We ran r2SCAN on Ca2La3N4(31-2) surface [C2/m] and found that its surface energy σ is 0.60 J m-2.
We ran r2SCAN on Mg3Ta4O12F2(110) surface [P2_1/c] and found that its surface energy σ is 1.06 J m-2.
When Sc8WN10 [C2/m] is calculated with LDA, the crystallographic density D_x is 5.38 g/cm^3, the energy above the lowest-energy combination of other phases is 57 meV atom⁻¹ and the N(E_F) is 0.01 per eV per atom.
Measurements on Si (phase not stated) find a band gap of 1.12 eV (indirect, intrinsic). We ran r2SCAN on T12-silicon and found that its calculated band gap is 0.98 eV.
When CuBS2 [I-42d] is calculated with DD-r2SCANH with spin-orbit coupling, the lowest direct band-to-band transition energy minus band gap in DD-r2SCANH is 0.00 eV.
We ran r2SCAN on Ni4Zn3Sn [Pmmn] and found that its magnetic moment is 0.00 Bohr magnetons per atom.
When CuNiTe4 [P-3m1] (no spin) is calculated with r2SCAN+rVV10, the calculated band gap is 0.00 eV.
We ran r2SCAN+rVV10 on Li2Hg3Cd6GeTe4Se8(102) surface [P222] and found that its surface energy σ is 0.49 J m-2.
When Li2MnO2 [Ibca] is calculated with r2SCAN+U, the bulk elastic modulus is 86 GPa.
We ran r2SCAN on Co3Be2Si [P-3m1] and found that its current spin polarization P (majority minus minority) is 0.00 %, its minimum plasma energy ħω_p over all directions is 5.15 eV, its largest principal value of the plasma frequency tensor is 5.38 eV, its ρλ is 11.5 10⁻¹⁶ Ω m², its ρ_0λ along the optimal transport axis is 11.3 10⁻¹⁶ Ω m² and its ρλ along the worst axis is 11.8 10⁻¹⁶ Ω m².
We ran r2SCAN+rVV10 on zirconium nitride fluoride [R-3m] and found that its crystallographic density D_x is 5.30 g/cm^3 and its cohesion energy is 6.65 eV atom⁻¹.
We ran r2SCAN on BaCaCdGa2GeO8 [Pc] and found that its calculated band gap is 3.05 eV.
We ran r2SCAN on Hf2Sb [Pnnm] and found that its bulk elastic modulus is 121 GPa.
When NaHfPd6 [P4/mmm] is calculated with r2SCAN, the E_f is -0.49 eV atom⁻¹.
When NaHf2N3(0001) surface [P6_3/mmc] is calculated with r2SCAN, the surface energy σ is 0.64 J m-2.
We ran r2SCAN on Yb2TaN3(100) surface [C2/c] (remark: may be polar) and found that its surface energy σ is 1.36 J m-2.
When Cd3Sn2TeI6Br2 [P-3m1] is calculated with r2SCAN+rVV10, the crystallographic density D_x is 5.55 g/cm^3, the energy above the lowest-energy combination of other phases is 25 meV atom⁻¹ and the cohesion energy is 2.45 eV atom⁻¹.
When La5RhTe4 [C2/m] is calculated with r2SCAN+rVV10, the shear elastic modulus is 27 GPa and the Young's modulus of elasticity is 70 GPa.
When K3SrY2Sc6Ni6Bi7Se3 [R3m] is calculated with r2SCAN, the crystallographic density D_x is 6.03 g/cm^3, the energy above the lowest-energy combination of other phases is 61 meV atom⁻¹, the cohesion energy is 4.12 eV atom⁻¹ and the N(E_F) is 0.14 per eV per atom.
When Ti7B12Sb2 [P-6m2] is calculated with r2SCAN, the volume is 10.8 Å³ per atom.
When AgHgCdTe3(11-2) surface [C2/m] is calculated with r2SCAN+rVV10, the work function φ is 5.14 eV.
We ran r2SCAN+rVV10 on NaInSn2Se2S4 [C2/m] and found that its bulk elastic modulus is 31 GPa.
We ran r2SCAN+U on Ga3CrO6 [Amm2] and found that its shear elastic modulus is 83 GPa and its Young's modulus of elasticity is 215 GPa.
When YMgBePN4 [I-4] is calculated with PBEsol ΔSCF, scaled to measurement, the estimated energy of the first Ce³⁺ 4f–5d absorption band is 2.61 eV.